Simulation summary

Task: estimate the PET-MAD-S 1.6 (machine-learned potential) result for MoHfN2 (P-6m2, No. 187) (under biaxial strain of +2% in the (0001) plane) (remark: without LO-TO splitting).
Answer: ω_max(Γ) 624 cm^-1

Q: What does DFT-PBEsol give for TaNb5N6 (R32) (at 3 GPa)?
A: The calculated Eg is 0.00 eV.

Task: estimate the DFT-PBEsol result for a sheet of VMoS3Te (remark: doubtful).
Answer: WF 5.87 eV

Task: estimate the DFT-PBE result for GaPd2RhV2 (P-3m1, No. 164).
Answer: net magnetization 0.00 μB per atom

Task: estimate the SevenNet-0 (machine-learned potential) result for FeRe2B2 (P4/mbm, No. 127) (remark: doubtful: it relaxed to a cell whose proportions differ from the given one's by over 8%).
Answer: bulk modulus 546 GPa

In experiments on unstrained FeInO3 (P63/mmc), the volume is 11.67 Å³/atom (296 K, diffraction).
Q: What does DFT (r2SCAN) give for LiNbO3-type FeInO3 (under biaxial strain of -1% in the (11-20) plane) (remark: not the ground state)?
A: The V/N is 11.3 Å³ per atom.

Task: estimate the SCAN result for Ti2HfPb3O9 (Pmm2, No. 25) (remark: doubtful: it includes the strain energy of another functional's geometry).
Answer: formation energy per atom -2.68 eV atom⁻¹

Q: What does DFT-PBE give for TiZrGe2S8 (Immm, No. 71)?
A: The V/N is 20.9 Å³ per atom.

Q: What does DFT-PBE give for Hf2BiNaO6 (P4mm, No. 99)?
A: The calculated direct band gap is 2.795 eV.

Q: What does DFT-PBEsol give for GaTaO4 (I41/amd) (remark: without LO-TO splitting)?
A: The ω_max(Γ) is 923 cm^-1.

Q: What does DFT-PBE give for Hg3MgGe2Se8 (C2, No. 5) (under biaxial strain of +1.6% in the (001) plane)?
A: The maximum distance from Mg to its first-shell neighbors is 2.638 Å and the strain perpendicular to the (001) plane is -0.635 %.

Q: What does GFN1-xTB (tight binding) give for ordered In0.5Ga1.5O3 (R3, No. 146) (uniaxial [0001] strain of -1.2%)?
A: The V/N is 11.0 Å³ per atom.

Experimentally, ZnGeN2 (Pna21) at ambient pressure has a volume of 11.40 Å³/atom (diffraction).
Task: estimate the DFT (r2SCAN) result for ZnGeN2 (Ima2, No. 46) (at 20 GPa).
Answer: V/N 10.0 Å³ per atom

Task: estimate the DFT-PBE result for ScInN2 (P4/mmm) (+3.6% uniaxial strain along [110]) (remark: doubtful).
Answer: lowest zone-center optical phonon frequency (negative if imaginary) -75.90 cm^-1

Q: What does DFT-PBEsol give for a sheet of MgI2?
A: The CBM depth below vacuum is 2.76 eV.

Task: estimate the rev-vdW-DF2 result for Zr2W2Se7Te (P3m1, No. 156).
Answer: theoretical density 7.297 g cm⁻³, average nearest-neighbor distance 2.643 Å, unit cell dimension a 3.516 Å, unit cell dimension c 26.16 Å and average distance from the Zr site to its 6 nearest neighbors 2.674 Å

Measurements on BN (hexagonal, AA' stacking, P63/mmc) find a highest zone-centre phonon of 1366 cm⁻¹ (Raman spectroscopy).
Q: What does GFN1-xTB (tight binding) give for BN (Fmm2) (remark: without LO-TO splitting)?
A: The ω_max(Γ) is 1255 cm^-1.

Q: What does DFT-PBE give for ordered Ga0.5Al0.5As (Cm, No. 8) (P1-ordered)?
A: The unit cell dimension a is 21.08 Å, the cell length b is 4.062 Å, the unit cell dimension c is 7.027 Å, the theoretical density is 4.328 g cm⁻³, the average nearest-neighbor distance is 2.483 Å and the lattice angle β of the conventional cell is 109.4 °.

Task: estimate the DFT-PBE result for a sheet of MoSnNb2S8 (uniaxially strained by +3.2% along a shortest lattice vector, transverse dimensions unchanged).
Answer: average nearest-neighbor distance 2.471 Å, thickness between the outermost atoms 3.156 Å, shortest center-to-vertex distance in the Mo coordination polyhedron 2.421 Å and maximum distance from Mo to its first-shell neighbors 2.493 Å

Q: What does DFT (r2SCAN) give for AlCu2Ir (R3m, No. 160)?
A: The unit cell dimension a is 4.120 Å, the unit cell dimension c is 20.84 Å, the theoretical density is 11.26 g cm⁻³, the average nearest-neighbor distance is 2.470 Å, the shortest center-to-vertex distance in the Al coordination polyhedron is 2.453 Å and the maximum distance from Al to its first-shell neighbors is 2.930 Å.

Task: estimate the PBE0@PBE result for ZrHfSr2O6 (P4/mmm, No. 123) (at 2 GPa).
Answer: calculated direct band gap 6.403 eV

Q: What does PET-OMAD-S (machine-learned potential) give for Pt2Si (I4/mmm, No. 139) (under biaxial strain of +0.5% in the (001) plane) (remark: without LO-TO splitting)?
A: The ω_max(Γ) is 327 cm^-1.

Q: What does DFT-PBEsol give for Ni4PdPtFe2 (Pmmm, No. 47) (under biaxial strain of +1% in the (001) plane)?
A: The V/N is 12.0 Å³ per atom.

Task: estimate the WC result for WNi (P4/mmm, No. 123) (at the lattice parameters of NiFe).
Answer: net magnetization 0.00 μB per atom

Experimentally, W0.5Mo0.5Se2 (monolayer, P63/mmc) has an optical gap of 1.57 eV (monolayer, 300 K, photoluminescence).
Q: What does GW (G0W0@PBEsol) give for ordered W0.5Mo0.5Se2 (P-6m2, No. 187) (+2.4% shear deformation between [1-100] and [11-20])?
A: The calculated Eg is 1.14 eV.

Task: estimate the DFT (r2SCAN) result for Ga4P3As (Pm).
Answer: V/N 20.8 Å³ per atom

Q: What does DFT (r2SCAN) give for NiPtFe2 (Pmm2, No. 25)?
A: The V/N is 12.9 Å³ per atom.

Q: What does PET-MAD-S 1.6 (machine-learned potential) give for CsPbBr2I (P4/mmm) (+0.8% uniaxial strain along [110])?
A: The V/N is 44.9 Å³ per atom.

Q: What does rSCAN give for Li3TaO4 (Pmn21) (+1% uniaxial strain along [001]) (remark: doubtful)?
A: The directionally averaged hole effective mass (harmonic mean) is 3.544 m_0.

Task: estimate the DFT-PBEsol result for PbZr3O4F6 (Fm-3m).
Answer: calculated Eg 2.77 eV

Q: What does DFT-PBEsol give for Co2PtNiSi4 (Pm)?
A: The V/N is 12.4 Å³ per atom.

In the lab, InAs (F-43m) shows a volume of 27.79 Å³/atom (diffraction).
Task: estimate the SevenNet-0 (machine-learned potential) result for wurtzite InAs (P6_3mc, No. 186).
Answer: V/N 29.6 Å³ per atom